DFT-PBEsol run on CaHF in Pmmn finished: computed smallest direct gap = 2.436 eV
hybrid DFT (HSE06) run on ordered Hg0.2Zn0.8S0.6Se0.4 in Imm2, orthorhombic finished: computed smallest direct gap = 1.840 eV, shear modulus (Hill average) = 27.99 GPa, Young's modulus (Hill average) = 73.64 GPa, Poisson's ratio (Hill average) = 0.315, longitudinal speed of sound in a polycrystal = 4.413 km/s, transverse speed of sound in a polycrystal = 2.292 km/s
r²SCAN+D3(BJ) run on C10F8 in P21/c finished: computed smallest direct gap = 3.252 eV
DD-r²SCANH run on ordered AlP0.25As0.25Sb0.5 in I-42m, tetragonal finished: computed smallest direct gap = 1.743 eV
ωB97X run on Ag3La3Sb4 in I-43d, cubic finished: computed smallest direct gap = 4.343 eV
PBEsol0 run on SnHgAg2STe3 in Cm, monoclinic, -0.8% (010) biaxial strain (remark: doubtful) finished: computed smallest direct gap = 0.916 eV
mTASK run on In2YbO4 in C2/m, monoclinic (remark: 4f levels left out) finished: computed smallest direct gap = 1.952 eV
GW (G0W0@r²SCAN) run on cyclododecasulfur (S), +1.5% (001) biaxial strain finished: computed smallest direct gap = 3.953 eV
GLLB-SC run on Cs4Au2AsP in Amm2, -2.4% uniaxial strain along [100], other dimensions held finished: computed smallest direct gap = 2.214 eV
hybrid DFT (HSE06) run on thortveitite-type Sc2Si2O7, under 10 GPa finished: computed smallest direct gap = 6.883 eV, median energy of the optical transitions = 12.32 eV
hybrid DFT (HSE06) run on ordered MoS0.5SeTe0.5 in P3m1, trigonal, +1% (0001) biaxial strain finished: computed smallest direct gap = 0.915 eV
DFT (LDA) run on ZrSe3 in P2_1/m, monoclinic, sheared by +0.75% between the [010] and [100] axes finished: computed smallest direct gap = 0.550 eV
HSE06+D3 run on GaSF in P3m1, trigonal, under 2 GPa finished: computed smallest direct gap = 4.704 eV, hole mass (harmonic mean over directions) = 0.586 m_e
OFR2 run on ordered AlP0.5As0.5 in Pmn2_1, orthorhombic, uniaxial [010] strain of -1.2% finished: computed smallest direct gap = 1.719 eV
evGW@r²SCAN run on W2CrSe4Te2 in P3m1, +1.5% biaxial strain in the (0001) plane, other dimensions held finished: computed smallest direct gap = 0.546 eV
OFR2 run on Pb2SrSe3 in Immm, orthorhombic finished: computed smallest direct gap = 1.536 eV
r²SCAN+D3(BJ) run on C10H8N2 in P2_1/c, monoclinic, ε = +3% along [001], all other strain components zero finished: computed smallest direct gap = 3.362 eV
HSE12s run on SrBa2PbTe4 in P2/m finished: computed smallest direct gap = 2.490 eV
r²SCAN+D3(BJ) run on Li6H2ClF3 in Cm, monoclinic finished: computed smallest direct gap = 5.508 eV
hybrid DFT (HSE06) run on Zn2Cd4S3Te3 in Cm, monoclinic finished: computed smallest direct gap = 1.014 eV
HISS run on C6H5IN2 in P-1, triclinic finished: computed smallest direct gap = 2.524 eV, hole mass (harmonic mean over directions) = 3.579 m_e
DFT-PBEsol run on TiHgCu2S2Se2 in Fmm2, orthorhombic finished: computed smallest direct gap = 0.314 eV
DFT (LDA) run on rutile NiF2 in P4_2/mnm, tetragonal finished: computed smallest direct gap = 0.730 eV; vs observed: band gap 9.0 eV
DFT (r2SCAN) run on CrPbZnMgO6 in R3, rhombohedral finished: computed smallest direct gap = 0.768 eV
HSEsol run on C4H4TlI3N2 in P-1, triclinic finished: computed smallest direct gap = 2.849 eV, hole mass (harmonic mean over directions) = 2.563 m_e
DFT (r2SCAN) run on ordered PbMg0.5Zn0.5Te2 in Pm, monoclinic finished: computed smallest direct gap = 1.920 eV
hybrid DFT (HSE06) run on SnPb4S4Te in I4mm, tetragonal, uniaxial [100] strain of -0.5% finished: computed smallest direct gap = 0.909 eV
GW (G0W0@r²SCAN) run on gurimite (V2Ba3O8), +2% (0001) biaxial strain finished: computed smallest direct gap = 6.404 eV; vs observed: unstrained V2Ba3O8 (R-3m): band gap 3.8 eV (powder, diffuse reflectance)
LC-ωPBE run on Cd6TiO8 in Fm-3m, at 2 GPa finished: computed smallest direct gap = 6.934 eV
hybrid DFT (HSE06) run on ordered Mg0.5Hg0.25Zn0.25S in R3m, rhombohedral finished: computed smallest direct gap = 2.168 eV
HSE06+D3 run on GeI4 in C2/c finished: computed smallest direct gap = 3.019 eV
hybrid DFT (HSE06) run on Ca5O4Se in C2/m, monoclinic finished: computed smallest direct gap = 2.808 eV